Calculated properties

| formula | space group | system | method | remark | result | lab value |
|---|---|---|---|---|---|---|
| zinc silicon phosphide | Ama2, #40 | - | GGA-PBE | - | configurational energy (I-42d ordering taken as zero) 66.76 meV/atom | - |
| ordered W0.25Mo0.75S2 | Pmm2, #25 | under biaxial strain of +2.4% in the (001) plane, other dimensions fixed | HSE06@PBE | - | calculated Eg^dir 2.056 eV | - |
| Cu2CdZnO4 | P4/mmm | - | r²SCAN | doubtful: it includes the strain energy of another functional's geometry | enthalpy of formation -0.88 eV atom⁻¹ | - |
| InAlPAs | Pmm2, #25 | - | PBE+D3(BJ) | - | V/N 24.0 A^3/atom | - |
| calcium hexaboride | Pm-3m, #221 | under biaxial strain of +2.4% in the (110) plane, other dimensions fixed | PBE+D4 | doubtful: it includes the strain energy of another functional's geometry | total energy per atom referenced to zero strain 20.02 meV/atom | - |
| InGa2Al2Sb5 | Cm, #8 | - | r²SCAN | - | mh* (harmonic average over directions) 0.120 m0 | - |
| CdZnSc4O8 | F-43m, #216 | - | optB88-vdW | doubtful | mh* (harmonic average over directions) 0.958 m0 | - |
| TlNaH2O2 | Pm | - | GGA-PBEsol | - | average of the 15 shortest interatomic distances from the Tl site 3.077 Å | - |
| Ruddlesden–Popper potassium tetrafluoronickelate(II) | - | shear strain of +2.25% between the [100] and [001] directions | GGA-PBEsol | - | largest local magnetic moment (spin contribution) 1.537 μB; total energy per atom referenced to zero strain 0.406 meV/atom; shearing stress 0.397 GPa | unstrained K2NiF4 (K2NiF4 type, I4/mmm): ordered moment 2 μB (for Ni) |
| bct tin | I4/mmm, #139 | - | r²SCAN | - | V/N 27.2 A^3/atom | volume 29.51 Å³/atom (diffraction) |
| EuPtGe3 | I4mm, #107 | - | GGA-PBEsol | - | theoretical density 9.571 g cm⁻³; mean NN distance 2.610 Å; unit cell dimension a 4.444 Å; c lattice constant 9.927 Å; average of the 17 shortest interatomic distances from the Eu site 3.362 Å | a = 4.463, c = 10.062 Å (293 K, diffraction) |
| bismuth oxyselenide | I4/mmm, #139 | - | PW91 | - | stiffness matrix element C33 111.6 GPa; stiffness matrix element C44 9.56 GPa | - |
| ordered W0.5Mo0.5Te2 | P-6m2, #187 | - | rev-vdW-DF2 | - | V/N 25.6 A^3/atom | - |
| InGa3Se2S2 | P3m1, #156 | at 4 GPa | PBE+D3(BJ) | - | electron band mass 0.38 m0 | - |
| LaRu2Cd2B | P4/mmm, #123 | under biaxial strain of +4.5% in the (001) plane, other dimensions fixed | optB88-vdW | - | calculated bandgap energy 0.00 eV | - |
| Cd3SnS4 | Pm-3m, #221 | - | r²SCAN | - | average DOS within approximately ±0.2 eV of the Fermi level 0.138 states/eV per atom | - |
| OsAgS3 | R3c, #161 | - | GGA-PBE | - | V/N 18.2 A^3/atom | - |
| HfNbW2Mo4 | P4/mmm, #123 | - | rSCAN | doubtful: it includes the strain energy of another functional's geometry | enthalpy of formation -0.09 eV atom⁻¹ | - |
| HfSnS2Se2 | P3m1, #156 | under biaxial strain of -3% in the (0001) plane | PBE+D3(BJ) | - | electron band mass 0.41 m0 | - |
| HfZr2Ta5Si4 | Cmm2, #35 | - | DFT-LDA | - | average DOS within approximately ±0.4 eV of the Fermi level 0.578 states/eV per atom | - |
| GaSc2N3 | I4/mmm, #139 | - | GGA-PBE | - | V/N 11.1 A^3/atom | - |
| ordered W0.25Mo0.75 | P4/mmm, #123 | under biaxial strain of +0.75% in the (001) plane | EAM (force field) | - | total energy per atom referenced to zero strain 2.893 meV/atom; average in-plane stress (tensile positive) 3.900 GPa | - |
| ordered Si0.5Sn0.5 | C2/c, #15 | under biaxial strain of +0.5% in the (001) plane | MACE-MPA-0 (machine-learned potential) | - | V/N 27.3 A^3/atom | - |
| TaPt2S6 | C2/m, #12 | lattice parameters set to TaPt2Se6 values | r2SCAN+rVV10 | - | average DOS within approximately ±0.2 eV of the Fermi level 0.497 states/eV per atom | - |
| HgPbO3 | R32, #155 | - | PBE+D3 | - | enthalpy of formation -0.65 eV atom⁻¹ | - |
| GeC5 | P3m1, #156 | under biaxial strain of +1.2% in the (0001) plane | r²SCAN | - | calculated Eg^dir 2.736 eV | - |
| TiMoC | R3m | - | GGA-PBE | - | resistivity–mean free path product in the basal plane 14.76 10⁻¹⁶ Ω m²; bulk resistivity × MFP, c direction 12.01 10⁻¹⁶ Ω m² | - |
| TiNb7N8 | P2/m, #10 | - | PET-OMat-S (machine-learned potential) | - | G_VRH 98.51 GPa; Hill-averaged Young's modulus 264.3 GPa | - |
| Au3TaSe3S | R3m | - | GGA-PBE | - | stiffness matrix element C13 22.39 GPa; stiffness matrix element C33 50.70 GPa; stiffness matrix element C44 19.18 GPa | - |
| LaScAlN3 | P3m1, #156 | lattice parameters set to YScAlN3 values | r²SCAN | - | average DOS within approximately ±0.2 eV of the Fermi level 0.023 states/eV per atom | - |
| HfWC2 | R-3m, #166 | -2% [1-100] uniaxial strain | GGA-PBE | - | V/N 11.2 A^3/atom | - |
| BaCoOSe | Cmcm, #63 | - | DFT-LDA | - | calculated bandgap energy 0.00 eV | - |